DFT results

SOGGA11 run on ordered GeS0.25Se1.75 (space group P3m1, No. 156) finished: density of states within about 0.4 eV of the Fermi level = 0.328 states/eV per atom
DFT (PBEsol) run on Sr2Sc2O5 (space group C2/m) (remark: without LO-TO splitting) finished: highest zone-center phonon = 564 cm-1
DFT (PBEsol) run on HfIr2Cu (space group P4/mmm, No. 123) (remark: without LO-TO splitting) finished: highest zone-center phonon = 209 cm-1
HLE17 run on Zr2CN4 (space group P-3m1, No. 164) finished: electron effective mass = 0.77 m_e
SevenNet-0 (machine-learned potential) run on Ti2PtRhCu2Al2 (space group P-4m2, No. 115) (remark: doubtful: it relaxed to a cell whose proportions differ from the given one's by over 8%) finished: volume = 14 Å³/atom
DFT (r2SCAN) run on BaY4Ca (space group P4/mmm) finished: lowest optical phonon at the zone centre (negative if imaginary) = 27.93 cm⁻¹
DFT (PBEsol) run on ordered Si0.125Ge0.875 (space group P-4m2, No. 115) finished: lowest optical phonon at the zone centre (negative if imaginary) = 67.80 cm⁻¹
DFT (r2SCAN) run on BaSbO3 (space group P-1) finished: highest zone-centre vibration of the computed cell = 606.2 cm⁻¹
hybrid DFT (HSE06) run on Li2TeF6 (space group P-31m, No. 162) finished: lattice constant a = 5.060 Å, lattice constant c = 4.726 Å, density = 4.048 g/cm³, mean distance to the nearest neighbour = 2.040 Å
DFT (r2SCAN) run on K6Au2SeS3 (space group R3) finished: static dielectric constant = 6
hybrid DFT (HSE06) run on C15 NbCr2 (space group Fd-3m) finished: formation energy = 0.7 eV/atom [experimental value: formation enthalpy -20.9 kJ/mol (cubic, 298 K)]
DFT (PBEsol) run on CsNO2 (space group Cm, No. 8) finished: static dielectric constant = 6
SevenNet-0 (machine-learned potential) run on CoIr3Sb4S4 (space group R3, No. 146) finished: elastic constant C44 = 37.40 GPa, Poisson's ratio (Hill average) = 0.361, longitudinal speed of sound in a polycrystal = 4.207 km/s, transverse speed of sound in a polycrystal = 1.959 km/s, elastic Debye temperature = 248.7 K
hybrid DFT (HSE06) run on AgZn2AlTe4 (space group I-42m, No. 121) finished: calculated band gap = 2.0 eV
LAK run on CdSnF6 (space group Fm-3m, No. 225) finished: formation energy = -2.8 eV/atom
DFT (LDA) run on Ba4O3 (space group P-43m), +2.4% biaxial strain in the (111) plane (remark: doubtful: the gap is so narrow that the bands may be crossed or inverted) finished: calculated smallest direct gap = 0.293 eV
N12 run on Li2MgSnSe3S (space group P1, No. 1) finished: volume = 24 Å³/atom
PET-OMAD-S (machine-learned potential) run on Ni2PtAg3Bi6 (space group R-3, No. 148) finished: lowest optical phonon at the zone centre (negative if imaginary) = 48.43 cm⁻¹
DFT (PBEsol) run on MgZn3SeTe3 (space group R3m) finished: volume = 28 Å³/atom
AM05 run on BaVO2H (space group P4/mmm) finished: density of states within about 0.2 eV of the Fermi level = 0.402 states/eV per atom, spin polarisation near the Fermi level = 50.05 %, largest spin moment on one atom = 1.641 μB
DFT (r2SCAN) run on Ti3Mo2Si3C8 (space group P3m1, No. 156) finished: lowest optical phonon at the zone centre (negative if imaginary) = 35.62 cm⁻¹
hybrid DFT (HSE06) run on Fr2TlInCl6 (space group Fm-3m, No. 225) finished: calculated smallest direct gap = 4.295 eV, hole mass (harmonic mean over directions) = 0.666 m_e
DFT (r2SCAN) run on RuRhZnSn (space group F-43m, No. 216) finished: formation energy = -0.3 eV/atom
PET-OMAD-S (machine-learned potential) run on YSnAs2 (space group P4/mmm, No. 123) (remark: doubtful: the cell and its end members may not have kept one structure) finished: energy of mixing from SnAs and YAs in the Fm-3m structure = 94.46 meV/atom
hybrid DFT (HSE06) run on CuAlTe2 (space group R3m, No. 160) (remark: doubtful) finished: calculated smallest direct gap = 0.268 eV [experimental value: CuAlTe2 (I-42d): band gap 2.06 eV]
AM05 run on Pt4S3O (space group I-42m, No. 121) (remark: doubtful: it includes the strain energy of another functional's geometry) finished: formation energy = -0.3 eV/atom
DFT (PBEsol) run on Mg3Sc4Ru (space group P4/mmm, No. 123) finished: density of states within about 0.2 eV of the Fermi level = 0.833 states/eV per atom
optB86b-vdW+SOC run on W2AlSb3 (space group P-4m2, No. 115) finished: density of states within about 0.2 eV of the Fermi level = 0.814 states/eV per atom
hybrid DFT (HSE06) run on chalcopyrite ZnGeAs2, under 2 GPa finished: volume = 22 Å³/atom [experimental value: ZnGeAs2 (I-42d) at ambient pressure: volume 22.40 Å³/atom (diffraction)]
DFT (r2SCAN) run on In3GaS3Se3 (space group R3, No. 146) finished: lattice constant a = 6.660 Å, lattice constant c = 17.94 Å, density = 5.403 g/cm³, mean distance to the nearest neighbour = 2.567 Å, shortest distance from Se to its first shell of neighbours = 2.646 Å, longest distance from Se to its first shell of neighbours = 2.819 Å
PET-OMat-S (machine-learned potential) run on Be4TeO3 (space group P-43m, No. 215) (remark: doubtful: the cell and its end members may not have kept one structure) finished: energy of mixing from BeTe and BeO in the F-43m structure = 722.4 meV/atom
DFT (r2SCAN) run on Mg2GeSiP4 (space group I-4) finished: volume = 21 Å³/atom